crystal  symmetry  method  average volume per atom [Å³/atom]  experiment
Ti2W2C3  R-3m  r2SCAN meta-GGA  11.1  -
CdGe2O5  Cmcm  HSE06 hybrid DFT  11.8  -
Ir1 Li2 Si3  P6_3/mmc  r2SCAN meta-GGA  14.1  -
Hg4 S1 Te3  P-4m2  r²SCAN+rVV10  32.3  -
Au3 Zr1  Pmmn  r2SCAN meta-GGA  18.3  -
perovskite YVO3  Pnma  r²SCANh  11.2  volume = 11.14 Å³/atom (diffraction)
Fe8 Ni1  I4/mmm  r2SCAN meta-GGA  11.6  -
CaZnOS  P63mc  r2SCAN meta-GGA  17.3  -
Bi2 Ge2 O7  C2/m  r2SCAN meta-GGA  14.8  -
MoO3-II  P21/m  r²SCAN+rVV10  12.3  MoO3 (Pnma): volume = 12.69 Å³/atom (diffraction)
TaFe7Co24  Pm-3m  r2SCAN meta-GGA  11.2  -
Ti2VO5  C2/c  r²SCAN+U+rVV10  10.6  -
Bi24NbSb7S48  P1  r²SCAN+rVV10  25.7  -
DyFeCo3Ga  Cccm  r2SCAN meta-GGA  14.5  -
marcasite-type OsAs2  -  r²SCAN+rVV10  16.9  volume = 16.66 Å³/atom (298 K, diffraction)
Ga1 Sn1 Sr1  P6_3/mmc  r2SCAN meta-GGA  28.4  volume = 27.91 Å³/atom (diffraction)